DFT results

Task: estimate the r2SCAN meta-GGA result for Zr<sub>2</sub>Rh<sub>2</sub>Sn (space group P4/mbm).
Answer: bulk modulus 158 GPa

Task: estimate the DFT (PBE) result for TiNbSb (space group I4/mmm).
Answer: bulk modulus 120 GPa

Q: What does r2SCAN meta-GGA give for TaB<sub>4</sub> (tantalum tetraboride) (space group P6<sub>3</sub>/mmc)?
A: The bulk modulus is 268 GPa.

Task: estimate the DFT (PBE) result for Ni<sub>2</sub>Be<sub>3</sub>B<sub>2</sub> (space group C2/c).
Answer: bulk modulus 190 GPa

Task: estimate the r²SCAN+rVV10 result for La2TeI2 (space group R-3m).
Answer: bulk modulus 22 GPa

Q: What does r2SCAN meta-GGA give for NbBeSi (space group P4/nmm)?
A: The bulk modulus is 171 GPa.

Task: estimate the r²SCAN+rVV10 result for NaTlPbO<sub>2</sub> (space group C2/m).
Answer: bulk modulus 36 GPa

Q: What does r²SCAN+rVV10 give for AgAuTe<sub>4</sub> (space group P2/c)?
A: The bulk modulus is 37 GPa.
In the lab, AgAuTe4 (P2/c) shows a bulk modulus of 41.1 GPa (low-pressure monoclinic P2/c, single crystal, 300 K, high-pressure XRD).

Task: estimate the r²SCAN+U result for karrooite (magnesium dititanate).
Answer: bulk modulus 177 GPa
In experiments on it, the bulk modulus is 165 GPa (karrooite (pseudobrookite type), ordered cations, K' fixed at 4, high-pressure X-ray diffraction).

Q: What does r2SCAN meta-GGA give for OsRhBeSi (space group I4/mmm)?
A: The bulk modulus is 271 GPa.

Task: estimate the r²SCAN+rVV10 result for K<sub>2</sub>ZnBr<sub>4</sub> (dipotassium tetrabromozincate) (space group P2<sub>1</sub>/m).
Answer: bulk modulus 14 GPa

Q: What does r2SCAN meta-GGA give for Sc2Zr7In (space group P21/m)?
A: The bulk modulus is 85 GPa.